Simulation summary

| Compound | Symmetry | Case | Theory | Remark | Result | measured |
|---|---|---|---|---|---|---|
| AuAg3In2 | P-6m2 | - | DFT (PBEsol) | - | near-Fermi-level density of states (DOS, window half-width ≈ 0.2 eV) 0.230 states/eV per atom | - |
| WMoS4 | R3m | -1.2% isotropic strain within the (0001) plane | PBE+D3(BJ) | - | average volume per atom 17.0 Å3/atom | - |
| MgZnO2 | R-3m | - | rigid-ion Morse (force field) | - | polycrystalline shear modulus in the Voigt-Reuss-Hill approximation 106.8 GPa; E_Hill 267.1 GPa; energy per atom referenced to the Cm structure -95.27 meV/atom; Poisson's ratio (Voigt–Reuss–Hill average) 0.251; polycrystalline P-wave velocity 7.685 km s⁻¹; S-wave velocity of the polycrystalline material 4.430 km s⁻¹ | - |
| AgCuCl2 | P3m1 | at 6 GPa | DFT (PBE) | - | volumetric change -14.07 % | - |
| SiSe2 | P3121 | +0.5% isotropic strain within the (0001) plane | DFT (PBEsol) | - | length of lattice vector a 5.998 Å; c-axis lattice parameter 7.187 Å; theoretical density 4.139 g/cm^3; nearest-neighbor distance averaged over all atoms 2.305 Å; minimum first-shell coordination distance d_min of Se 2.305 Å; longest Se bond length in the first coordination shell 2.310 Å | unstrained SiSe2 (Ibam): density 3.65 g/cm³ |
| ScGa2AlSe6 | R3 | - | DFT (PBE) | - | harmonic mean of the directional hole effective masses 1.019 m₀ | - |
| KNiP3O9 | R3 | - | revTPSS | doubtful: it includes the strain energy of another functional's geometry | formation energy -2.00 eV per atom | - |
| Ti5WC3 | Cm | - | PET-MAD-S 1.6 (machine-learned potential) | - | polycrystalline shear modulus in the Voigt-Reuss-Hill approximation 67.14 GPa; E_Hill 177.8 GPa | - |
| GeSc2Te4 | - | sheet, +2.4% uniaxial strain along a shortest lattice vector | DFT (PBEsol) | - | conduction band minimum below the vacuum level 4.57 eV | - |
| ScBN2 | P4/mmm | - | WC | - | mean magnitude of the group velocity on the Fermi surface 4.601 10⁵ m/s | - |
| TiMoSeS | P3m1 | +1.5% strain applied along the [11-20] axis | DFT-LDA | - | near-Fermi-level density of states (DOS, window half-width ≈ 0.2 eV) 0.677 states/eV per atom; mean magnitude of the group velocity on the Fermi surface 3.840 10⁵ m/s; strain energy per atom 2.010 meV/atom; uniaxial stress σ (positive in tension) 2.735 GPa | - |
| FePS3 | C2/m | -2.4% biaxial strain in the (001) plane | DFT-LDA | not the ground state | largest local spin magnetic moment μ_spin 0.000 μB; average of the two in-plane principal stresses (tension taken as positive) -5.104 GPa | unstrained FePS3 (monoclinic layered, C2/m): ordered moment 4.52 μB (single crystal, for Fe, 2 K, single-crystal neutron diffraction) |
| Li2SnF6 | P-31m | +0.5% strain applied along the [11-20] axis | DFT (PBE) | - | length of lattice vector a 5.047 Å; c-axis lattice parameter 4.625 Å; theoretical density 4.001 g/cm^3; nearest-neighbor distance averaged over all atoms 2.018 Å; minimum first-shell coordination distance d_min of Li 2.053 Å; longest Li bond length in the first coordination shell 2.065 Å | unstrained Li2SnF6 (α, Li2ZrF6 type, P-31m): a = 4.95, c = 4.56 Å (low-temperature phase) |
| IrPd | P-3m1 | - | DFT (PBE) | - | theoretical density 16.70 g/cm^3; nearest-neighbor distance averaged over all atoms 2.731 Å; length of lattice vector a 2.756 Å; c-axis lattice parameter 13.54 Å; mean bond length between the Ir site and its 12 nearest neighbours 2.742 Å | - |
| PbSe | Cmcm | - | AM05 | - | calculated lowest direct bandgap 0.808 eV | PbSe (rocksalt, Fm-3m): smallest direct gap 0.29 eV (300 K, direct) |
| Ge2SiC | P-6m2 | at p = 4 GPa | DFT-LDA | - | average volume per atom 14.6 Å3/atom | - |
| IrCo2NiAl4 | Pmmm | -1.5% isotropic strain within the (001) plane | DFT (PBEsol) | - | near-Fermi-level density of states (DOS, window half-width ≈ 0.2 eV) 0.474 states/eV per atom; spin polarisation in the vicinity of the Fermi level 6.53 %; largest local spin magnetic moment μ_spin 0.159 μB; strain energy per atom 3.413 meV/atom; average of the two in-plane principal stresses (tension taken as positive) -2.530 GPa | - |
| YReMn11 | Imm2 | - | DFT (PBE) | - | largest local spin magnetic moment μ_spin 2.190 μB | - |
| BiFeO3 | R3m | - | r2SCAN meta-GGA | - | net magnetization 1.00 μB per atom | BiFeO3 (perovskite): saturation moment per atom 0.01 μB (in a saturating field, 5 K, weak ferromagnetism of canted antiferromagnet, epitaxial film, SQUID magnetometry) |
| Bi2TiScO6 | Amm2 | on the lattice of Bi2TiAlO6 | r2SCAN+rVV10 | - | near-Fermi-level density of states (DOS, window half-width ≈ 0.2 eV) 0.296 states/eV per atom | - |
| Zr3GeO8 | I-42m | +0.5% strain applied along the [100] axis | DFT (PBE) | - | c-axis lattice parameter 10.55 Å; theoretical density 5.864 g/cm^3; nearest-neighbor distance averaged over all atoms 1.963 Å; minimum first-shell coordination distance d_min of Zr 2.053 Å; longest Zr bond length in the first coordination shell 2.233 Å | unstrained Zr3GeO8 (I-42m): a = 5.005, c = 10.452 Å (diffraction) |
| In5Ga3 | Pmmm | - | DFT (PBE) | - | near-Fermi-level density of states (DOS, window half-width ≈ 0.2 eV) 0.425 states/eV per atom | - |
| ilmenite-type MnSnO3 | - | -3% isotropic strain within the (0001) plane | mBJ | - | largest local spin magnetic moment μ_spin 4.598 μB | - |
| In4B2N3P3 | P3m1 | - | rev-vdW-DF2 | - | average volume per atom 16.0 Å3/atom | - |
| NaCrSe2 | R-3m | - | DFT-LDA | doubtful: it includes the strain energy of another functional's geometry | formation energy -0.75 eV per atom | - |
| CsLaNb2O7 | P4/mmm | - | SCAN | - | calculated lowest direct bandgap 2.317 eV | - |
| Sr2TiNbO6 | Fm-3m | - | DFT (PBEsol) | - | average volume per atom 12.4 Å3/atom | - |
| TlAuAs2 | P4/mmm | - | r2SCAN meta-GGA | - | near-Fermi-level density of states (DOS, window half-width ≈ 0.2 eV) 0.366 states/eV per atom; mean magnitude of the group velocity on the Fermi surface 8.549 10⁵ m/s | - |
| GaAl2As3 | P3m1 | +2% biaxial (11-20) strain at constant perpendicular cell length | DFT (PBE) | - | calculated lowest direct bandgap 0.792 eV | - |
| Lu2Si2O7 | P21/m | - | MACE-MPA-0+D3(BJ) (machine-learned potential) | - | polycrystalline shear modulus in the Voigt-Reuss-Hill approximation 70.36 GPa; E_Hill 177.4 GPa; Poisson's ratio (Voigt–Reuss–Hill average) 0.261; polycrystalline P-wave velocity 5.825 km s⁻¹; S-wave velocity of the polycrystalline material 3.314 km s⁻¹; Debye temperature from elastic constants 476.3 K | Lu2Si2O7 (beta (type C), C2/m): Young's modulus 198 GPa (ceramic, 300 K, nanoindentation) |
| Sn4C9Si3 | P3m1 | - | r2SCAN meta-GGA | - | theoretical density 5.241 g/cm^3; nearest-neighbor distance averaged over all atoms 1.904 Å; length of lattice vector a 3.175 Å; c-axis lattice parameter 24.21 Å; mean bond length between the C site and its 4 nearest neighbours 1.954 Å | - |
| Li4Zr2SiGeO10 | P-4m2 | - | rigid-ion Morse (force field) | without LO-TO splitting | highest phonon wavenumber at q = 0 (without LO–TO splitting) 1006 cm⁻¹ | - |